Simulation summary

ScAlN2 (P3m1), (11-20) surface, 6.7 Å film / hybrid DFT (HSE06) / electron affinity χ: 1.8 eV
ordered Sn0.5Si0.5O2 (Pc, monoclinic), (010) surface plane, film thickness 10.7 Å / DFT (r2SCAN) / electron affinity χ: 5.0 eV
YIn2GaN4 (Cm, monoclinic), (010) surface plane, film thickness 8.9 Å / RPBE / electron affinity χ: 3.5 eV
beta-Si3N4 (P63/m), (0001) surface, 7.3 Å film / DFT (r2SCAN) / electron affinity χ: 3.6 eV; vs expt.: Si3N4 (amorphous): electron affinity = 2.1 eV
Cd3Br4Cl2 (P-1, triclinic), 2D form, number of layers: 2 / rev-vdW-DF2 / electron affinity χ: 4.4 eV
rock salt rubidium chloride (Fm-3m, cubic), (001) surface plane, film thickness 13.1 Å / DFT (PBEsol) / electron affinity χ: 1.3 eV; vs expt.: RbCl (Fm-3m): electron affinity = 0.5 eV (film, photoelectric yield with synchrotron radiation)
Ga2AlP3 (P3m1, trigonal), (11-20) surface plane, film thickness 7.7 Å / HSE06@PBE / electron affinity χ: 4.0 eV
dicopper tin trisulfide (Cu2SnS3) (Cc, monoclinic), (010) surface plane, film thickness 5.7 Å / r²SCAN+rVV10 / electron affinity χ: 5.0 eV
hexagonal gadolinium trichloride, (0001) surface plane, film thickness 4.1 Å / DFT (PBE) / electron affinity χ: 5.6 eV
ordered AlSe0.5S0.5, 2D form / DFT (PBEsol) / electron affinity χ: 4.1 eV
germanium oxide (GeO2) (C2/m, monoclinic), (001) surface plane, film thickness 6.4 Å / r²SCAN+D3(BJ) / electron affinity χ: 5.6 eV
R8 germanium, (11-20) surface plane, slab thickness 7.4 Å, H-passivated / DFT (PBE) / electron affinity χ: 3.5 eV
AgInTe2 (R3m), (11-20) surface, 4.7 Å film / DFT-LDA / electron affinity χ: 4.1 eV
SnGeO4 (P-421m), (100) surface, 9.3 Å film / DFT (PBE) / electron affinity χ: 6.5 eV
low cristobalite (silicon(IV) oxide), (100) surface plane, film thickness 7.6 Å / DFT (r2SCAN) / electron affinity χ: 1.8 eV; vs expt.: SiO2 (amorphous): electron affinity = 0.9 eV (298 K)
In3PSb2 (Imm2, orthorhombic), (010) surface plane, film thickness 20.1 Å / DFT (PBEsol) / electron affinity χ: 4.4 eV
cubic Mo4GaS8, (001) surface plane, film thickness 4.9 Å / DFT (PBE) / electron affinity χ: 4.8 eV
SnS2 (Fd-3m), (001) surface, 7.8 Å film / PBE+D3 / electron affinity χ: 4.9 eV; vs expt.: SnS2 (2H polytype, hexagonal layered, P-3m1): electron affinity = 4.16 eV (single crystal, (001) face, 300 K, IPES and XPS secondary electron cut-off)
Mo2S3Se (Cm), sheet, 1 layer / DFT-LDA (remark: doubtful) / electron affinity χ: 4.4 eV
WRuO4 (P-421m, tetragonal), (001) surface plane, film thickness 5.7 Å / DFT (r2SCAN) / electron affinity χ: 4.9 eV
MgCdS2 (P3m1), (11-20) surface, 4.0 Å film / r²SCAN+D4 / electron affinity χ: 3.3 eV
In4Te2SeS, 2D form / DFT (PBEsol) (remark: doubtful) / electron affinity χ: 4.2 eV
monoclinic zirconium oxide, (010) surface plane, film thickness 5.2 Å / DFT (PBEsol) / electron affinity χ: 1.6 eV; vs expt.: ZrO2 (phase not stated): electron affinity = 2.5 eV
Y2ScInN4 (I-4m2, tetragonal), (100) surface plane, film thickness 4.8 Å / DFT (r2SCAN) / electron affinity χ: 2.1 eV
ordered Sc0.5Ga0.5N (P3m1, trigonal), (11-20) surface plane, film thickness 8.5 Å / DFT (PBEsol) / electron affinity χ: 2.4 eV
zinc monoxide (ZnO) (F-43m, cubic), (110) surface plane, film thickness 6.5 Å / DFT (PBEsol) / electron affinity χ: 4.7 eV; vs expt.: ZnO (P63mc): electron affinity = 4.35 eV (approximate)
Ga2TeSe, sheet / DFT (PBE) (remark: doubtful) / electron affinity χ: 4.3 eV
orthorhombic germanium(II) sulfide (Pnma, orthorhombic), 2D form, 1-layer / rev-vdW-DF2 / electron affinity χ: 3.5 eV; vs expt.: GeS (Pnma): electron affinity = 4.11 eV (photoemission ionisation energy minus band gap)
KLaHf2O6 (I-42m, tetragonal), (100) surface plane, film thickness 5.7 Å / r²SCAN+D3(BJ) / electron affinity χ: 1.3 eV
NaSbTe2 (R-3m, rhombohedral), (11-20) surface plane, film thickness 10.9 Å / MS2 / electron affinity χ: 4.0 eV
SrCaPBr (P4/mmm, tetragonal), (110) surface plane, film thickness 9.2 Å / DFT (r2SCAN) / electron affinity χ: 2.5 eV
HgMgSeTe (R3m), (11-20) surface, 11.2 Å film / DFT (PBE) / electron affinity χ: 4.2 eV